rhombohedral KRhTe2 (R-3m, rhombohedral) / PBEsol0 / theoretical largest Eg near the Fermi energy: 1.659 eV / theoretical HOMO-LUMO energy gap ΔEHL: 1.659 eV
LiInSe2 (I41/amd) / WC / theoretical largest Eg near the Fermi energy: 0.392 eV / theoretical HOMO-LUMO energy gap ΔEHL: 0.392 eV; vs expt.: LiInSe2 (Pna21): band gap = 2.85 eV
triclinic SrP4 (P-1, triclinic), point defect Ca_{Sr}, 1 in 6 / HSE06 / theoretical largest Eg near the Fermi energy: 0.946 eV / theoretical HOMO-LUMO energy gap ΔEHL: 0.946 eV
monoclinic Zn2Ge2PAs3 (C2, monoclinic), point defect In_{Ge}, 1 in 8 / HSE06 / theoretical largest Eg near the Fermi energy: 1.103 eV / theoretical HOMO-LUMO energy gap ΔEHL: 0.000 eV
AgCu2PS4 (Pmn21), Sb substituting for P, 1 in 4 / LDA / theoretical largest Eg near the Fermi energy: 0.650 eV / theoretical HOMO-LUMO energy gap ΔEHL: 0.650 eV
Bi2Ti4O11 (C2/m), Cd substituting for Bi, 1 in 6 / r²SCAN+rVV10 / theoretical largest Eg near the Fermi energy: 2.488 eV / theoretical HOMO-LUMO energy gap ΔEHL: 0.000 eV; vs expt.: undoped Bi2Ti4O11 (monoclinic, C2/c): optical gap = 3.24 eV (powder, UV-Vis diffuse reflectance)
X1-LSO, point defect Ge_{Si}, 1 in 4 / TM / theoretical largest Eg near the Fermi energy: 4.088 eV / theoretical HOMO-LUMO energy gap ΔEHL: 4.088 eV; vs expt.: undoped Lu2SiO5 (C2/c): optical gap = 6.6 eV (8 K)
Mg2SeTe (R-3m), neutral Mg interstitial, 52-atom cell / AM05 / theoretical largest Eg near the Fermi energy: 0.467 eV / theoretical HOMO-LUMO energy gap ΔEHL: 0.000 eV
monoclinic GaAl5As6 (P2, monoclinic) / HSE06 / theoretical largest Eg near the Fermi energy: 2.111 eV / theoretical HOMO-LUMO energy gap ΔEHL: 2.111 eV
trigonal YSc2Al3N6 (P-3m1, trigonal) / HSE06 / theoretical largest Eg near the Fermi energy: 1.029 eV / theoretical HOMO-LUMO energy gap ΔEHL: 1.029 eV
ThCdNAs (R-3m), neutral As vacancy, 32-atom cell / DSH (remark: doubtful) / theoretical largest Eg near the Fermi energy: 0.433 eV / total spin magnetic moment of the cell: 0.500 μ_B / highest spin magnetic moment among all atomic sites: 0.044 μ_B
rhombohedral InGa2Al4N7 (R3m, rhombohedral) / HSEsol / theoretical largest Eg near the Fermi energy: 2.465 eV / theoretical HOMO-LUMO energy gap ΔEHL: 2.465 eV
TiSn4S2Se8 (P3m1), neutral S vacancy (site 1 of 2), 45-atom cell / r²SCAN+D3(BJ) (remark: doubtful: the cells may differ in a second way, such as a distortion that only some of them made, so their differences needn't come from the stated change) / theoretical largest Eg near the Fermi energy: 0.408 eV / theoretical HOMO-LUMO energy gap ΔEHL: 0.408 eV
Sc2In3Ga3N8 (Cm), neutral N vacancy (site 6 of 8), 32-atom cell / AM05 / theoretical largest Eg near the Fermi energy: 1.654 eV / theoretical HOMO-LUMO energy gap ΔEHL: 0.000 eV
CaI2 (R-3m), neutral I vacancy, 36-atom cell / HSE06+D3(BJ) / theoretical largest Eg near the Fermi energy: 2.734 eV / theoretical HOMO-LUMO energy gap ΔEHL: 1.496 eV / total spin magnetic moment of the cell: 1 μ_B / highest spin magnetic moment among all atomic sites: 0.042 μ_B; vs expt.: undoped CaI2 (P-3m1): band gap = 6.0 eV
CdZn5S2Se4 (P1), As substituting for Se (site 2 of 4), 1 in 8 / DD-RSH-CAM / theoretical largest Eg near the Fermi energy: 2.088 eV / theoretical HOMO-LUMO energy gap ΔEHL: 0.000 eV
orthorhombic magnesium germanium nitride, point defect Bi_{Mg}, 12.5% Bi / PBEsol / theoretical largest Eg near the Fermi energy: 1.316 eV / theoretical HOMO-LUMO energy gap ΔEHL: 0.087 eV; vs expt.: MgGeN2 (Pna21): band gap = 4.28 eV (film, optical transmittance)
Al7As6Sb (R3m), neutral H interstitial, 42-atom cell / AM05 / theoretical largest Eg near the Fermi energy: 0.774 eV / theoretical HOMO-LUMO energy gap ΔEHL: 0.000 eV
triclinic Rb2CuTaSe4 (P-1, triclinic) / r2SCAN / theoretical largest Eg near the Fermi energy: 2.245 eV / theoretical HOMO-LUMO energy gap ΔEHL: 2.245 eV
orthorhombic CdZn2STe2 (Imm2, orthorhombic), point defect Br_{S}, 1 in 5 / HSE06 / theoretical largest Eg near the Fermi energy: 1.581 eV / theoretical HOMO-LUMO energy gap ΔEHL: 0.000 eV
orthorhombic NbCl2BrI (Immm, orthorhombic), point defect F_{Cl}, 1 in 12 / evGW0@r²SCAN / theoretical largest Eg near the Fermi energy: 2.468 eV / theoretical HOMO-LUMO energy gap ΔEHL: 2.468 eV
rock-salt CaO (Fm-3m), Sb substituting for Ca, 1 in 16 / r²SCAN+D3(BJ)-ATM / theoretical largest Eg near the Fermi energy: 3.118 eV / theoretical HOMO-LUMO energy gap ΔEHL: 0.000 eV; vs expt.: undoped CaO (Fm-3m): band gap = 7.0 eV
Th2N2S (P-3m1), Br substituting for S, 1 in 6 / HSE06 / theoretical largest Eg near the Fermi energy: 2.166 eV / theoretical HOMO-LUMO energy gap ΔEHL: 0.000 eV
trigonal InYAl2N4 (P3m1, trigonal), point defect V_{Y}×, under +3% of biaxial strain in the (0001) plane (on the ordered crystal's own axes), 32-atom cell / HSE06 (remark: doubtful) / theoretical largest Eg near the Fermi energy: 0.770 eV / total spin magnetic moment of the cell: 3 μ_B
monoclinic In4GaAs5 (Cm, monoclinic) / r²SCAN0 / theoretical largest Eg near the Fermi energy: 1.484 eV / theoretical HOMO-LUMO energy gap ΔEHL: 1.484 eV; vs expt.: In0.8Ga0.2As (alloy, zinc blende, F-43m): band gap = 0.52 eV (film, 300 K, photoluminescence)
Ca2Ta2O7 (Fd-3m), Ge substituting for O (next to 4 Ca), 1 in 28 / PBEsol / theoretical largest Eg near the Fermi energy: 2.008 eV / theoretical HOMO-LUMO energy gap ΔEHL: 0.000 eV
orthorhombic Rb2SnSb2 (Ibam, orthorhombic) / HISS / theoretical largest Eg near the Fermi energy: 1.335 eV / theoretical HOMO-LUMO energy gap ΔEHL: 1.335 eV
HfSnO4 (I-4m2), neutral O vacancy (next to 1 Hf and 2 Sn), 30-atom cell / HSE06 / theoretical largest Eg near the Fermi energy: 2.742 eV / theoretical HOMO-LUMO energy gap ΔEHL: 2.742 eV
tetragonal Li2ClBr (P-4m2, tetragonal) / LC-ωPBE / theoretical largest Eg near the Fermi energy: 11.63 eV / theoretical HOMO-LUMO energy gap ΔEHL: 11.63 eV
monoclinic Y2ScInN4 (C2/m, monoclinic), point defect V_{Y}× (site 2 of 2), 32-atom cell / HSE06 / theoretical largest Eg near the Fermi energy: 1.055 eV / theoretical HOMO-LUMO energy gap ΔEHL: 0.000 eV / total spin magnetic moment of the cell: 3 μ_B / highest spin magnetic moment among all atomic sites: 0.539 μ_B
SnGe3Si2N8 (C2/m) / HISS / theoretical largest Eg near the Fermi energy: 3.818 eV / theoretical HOMO-LUMO energy gap ΔEHL: 3.818 eV
orthorhombic TiSi6C7 (Imm2, orthorhombic) / EV93 / theoretical largest Eg near the Fermi energy: 1.422 eV / theoretical HOMO-LUMO energy gap ΔEHL: 1.422 eV